Calculated properties

1. Ba2 Ir1 N2 in I4/mmm, tetragonal: r2SCAN resistivity times mean free path along worst axis 34.9 ×10⁻¹⁶ Ω m², spin polarisation of current 34 %
2. Ca1 Ga1 Pt1 Sr1 in Amm2, orthorhombic: r2SCAN nearest neighbours (Pt–Ga) 2.50 Å, nearest neighbours (Ca–Pt) 3.05 Å, nearest neighbours (Sr–Ga) 3.20 Å
3. Rh5 Sc1 Si2 Y2 in P4/mbm, tetragonal: r2SCAN interband ε2 (3 eV) 10, interband ε2 (5 eV) 9.2
4. Ba2 Se4 Sr1 Y1 in P2/m, monoclinic: r2SCAN+rVV10 colour CIELAB (L*) 38, colour CIELAB (a*) -3, colour CIELAB (b*) -13, colour CIELAB (C*) 13
5. AgAlTe2 in I-42d: r2SCAN+rVV10 mean Bader charge (Ag) 0.16 e, mean Bader charge (Al) 2.00 e, mean Bader charge (Te) -1.08 e
6. Ba2 Sr1 Te3 in P-3m1, trigonal: r2SCAN+rVV10 mean Bader charge (Ba) 1.41 e, mean Bader charge (Sr) 1.50 e, mean Bader charge (Te) -1.44 e
7. TaW7 in Im-3m: r2SCAN mean Bader basin volume (Ta) 13.6 Å³, mean Bader basin volume (W) 16.4 Å³
8. Ba2 S1 Te1 in Pmmn, orthorhombic: r2SCAN+rVV10 shifted to the HSE06 gap refractive index at 589 nm (along a) 2.42, refractive index at 589 nm (along b) 2.41, refractive index at 589 nm (along c) 2.41
9. Cu4 Sn4 Tb3 in Immm, orthorhombic: r2SCAN interband ε2 (3 eV) 17, interband ε2 (5 eV) 8.9
10. Al1 Pt1 Sr1 in Pbcm, orthorhombic: r2SCAN resistivity times mean free path along worst axis 78.6 ×10⁻¹⁶ Ω m²
11. C4H6N2O4S in P-1, triclinic: r2SCAN+rVV10 volume 9.1 Å³ per atom; vs experiment: volume 9.48 Å³/atom (100 K, diffraction)
12. C18H16N4O2S in P1, triclinic: r2SCAN+rVV10 shifted to the HSE06 gap refractive index at 589 nm (at 31° from b) 1.75, refractive index at 589 nm (at 42° from c) 1.87, refractive index at 589 nm (at 29° from a) 1.97